According to DFT-PBE, a MgSnO2(010) slab (P2_1/m, #11) (7.0 Å slab) has an E_vac − E_VBM of 4.58 eV.
At the DFT-PBE level, the (010) facet of cerussite (lead carbonate) (Pnma, #62) (10.3 Å slab) shows a conduction band minimum below the vacuum level of 3.24 eV.
At the vdW-DF-cx level, Ga4PSb3 (Amm2) shows a volume per atom of 27.3 Å3/atom.
At the WC level, chalcopyrite silver aluminum telluride shows a volume per atom of 30.1 Å3/atom. In experiments on it, the volume is 29.31 Å³/atom (diffraction).
At the r2SCAN+D3(BJ) level, a nanosheet of AgBiPCl (R3m, #160) (1L) shows a ΔEf of -0.11 eV per atom.
According to RPBE, In2Ga4PSbAs4 (Pm, #6) (remark: doubtful: it includes the strain energy of another functional's geometry) has an enthalpy of mixing ΔH_mix from the Pm end members In2Ga4PAs5 and In2Ga4PSb5 of 11.57 meV per atom.
At the DFT-PBEsol level, the (001) surface of Co2GeSi (P21) (9.0 Å film) shows a work function φ of 4.62 eV.
According to DFT (LDA), a Na4ZrCO6(100) slab (C2, #5) (4.7 Å slab) has an E_vac − E_VBM of 4.32 eV.
At the DFT (r2SCAN) level, a nanosheet of Mo2S2SeTe shows a computed widest DOS gap near the Fermi level EF of 1.353 eV and a computed highest occupied to lowest unoccupied eigenvalue gap of 1.353 eV.
According to DFT-PBE, SrPbZrTiO6 (I-4) has a computed smallest direct gap of 2.610 eV.
According to revTPSS, a (110)-oriented slab of YScN2 (slab thickness ca. 10 Å, Miller indices {100} in the underlying cubic lattice, Ga substitution at the outermost Y positions) has an E_vac − E_VBM of 4.71 eV.
At the DFT-PBEsol level, a ZrWC2(11-20) slab (P-6m2, #187) (7.6 Å slab) shows a γ_surf of 2.74 J m⁻².
At the PBE0@PBE level, the (11-20) surface of wurtzite AlAs (P63mc) (6.0 Å film) shows a computed smallest direct gap of 2.659 eV. When bulk AlAs (F-43m) is measured, the smallest direct gap is 3.1 eV (300 K, at Gamma).
At the DFT (LDA) level, the (11-20) surface of InAlSb2 (R3m) (9.0 Å film) shows an E_vac − E_VBM of 4.94 eV.
According to PET-OMat-S (machine-learned potential), MoTe2 (molybdenum ditelluride) (P2_1/m, #11) (remark: doubtful: it includes the strain energy of another functional's geometry) has a ΔEf of -0.23 eV per atom. Measurements on it find a formation enthalpy of -84 kJ/mol (powder, 298.15 K, quoted from O'Hare and Hope).
At the HSE03 level, a nanosheet of PbGeBr2I2 (P2/m, #10) (1L) shows a conduction band minimum below the vacuum level of 4.13 eV.